Simulation summary

Compound	Symmetry	System	Theory	Remark	Result	measured
Zn2Ge	Fm-3m	-	MS0	-	density of states within about 0.2 eV of the Fermi level 0.205 states/eV per atom; mean Fermi velocity 10.90 10⁵ m/s	-
BaSr₂MgSi₂O₈	P3̄m1	in the BaCa₂MgSi₂O₈ lattice	rigid-ion Morse (force field)	-	lowest optical phonon at the zone centre (negative if imaginary) 25.83 cm⁻¹	-
Zn₂SeS	P4̄m2	SL with (m, n) = (1, 1)	DFT (r2SCAN)	doubtful: two programs disagree under PBEsol	lattice thermal conductivity along the c axis at 300 K 17.00 W/(m K)	-
RhCu2	I4/mmm	-	hybrid DFT (HSE06)	-	density of states within about 0.2 eV of the Fermi level 0.607 states/eV per atom; mean Fermi velocity 5.156 10⁵ m/s	-
ScZrTi₂P₂	I4mm	-	hybrid DFT (HSE06)	-	formation energy -1.28 eV per atom	-
In₄TeSeS₂	R3m	-	r2SCAN+D3(BJ)	-	mean electron effective mass 0.13 electron masses	-
VP	P-6m2	-	rMS-RPBEl	-	volume 13.2 Å³ per atom	VP (P63/mmc): volume = 13.62 Å³/atom (diffraction)
Rh₂Co₃Ni	C2/m	-	SevenNet-l3i5 (machine-learned potential)	-	shear modulus (Hill average) 93.12 GPa; Young's modulus (Hill average) 245.2 GPa; Poisson's ratio (Hill average) 0.317; longitudinal speed of sound in a polycrystal 5.883 km/s; transverse speed of sound in a polycrystal 3.047 km/s; elastic Debye temperature 441.4 K	-
ScNbO₄	I4₁/a	in the YNbO₄ lattice	hybrid DFT (HSE06)	-	theoretical smallest direct gap 5.068 eV	unstrained ScNbO4 (monoclinic wolframite-type, P2/c): band gap = 4.8 eV (powder, UV-vis diffuse reflectance)
Nb₆IrNi	Pm3̄	-	DFT (PBEsol)	-	Poisson's ratio (Hill average) 0.314; longitudinal speed of sound in a polycrystal 5.772 km/s; transverse speed of sound in a polycrystal 3.006 km/s; elastic Debye temperature 394.8 K	-
NaCuHgSnSSe3	P1	-	DFT (r2SCAN)	without LO-TO splitting	highest zone-center phonon frequency 317 cm⁻¹	-
Sn2SSeTe2	C2	-	DFT (PBEsol)	-	lattice constant a 12.98 Å; lattice constant b 6.324 Å; lattice constant c 4.655 Å; density 5.562 g/cm³; mean distance to the nearest neighbour 2.614 Å; β of the conventional cell 109.4 °	-
Sc₂TiB₆	P6/mmm	-	DFT (r2SCAN)	-	formation energy -0.95 eV per atom	-
K4H2ClBr	P2/m	-	DD-RSH-CAM	-	theoretical band gap 6.62 eV	-
Ba2Au2Sn	Immm	+1.5% biaxial strain in the (100) plane	MACE-MPA-0 (machine-learned potential)	-	energy relative to the unstrained cell 2.323 meV/atom; mean in-plane stress, positive in tension 0.776 GPa	-
SnWO5	Amm2	on the lattice of IrWO5	DFT-LDA	-	theoretical band gap 0.00 eV	-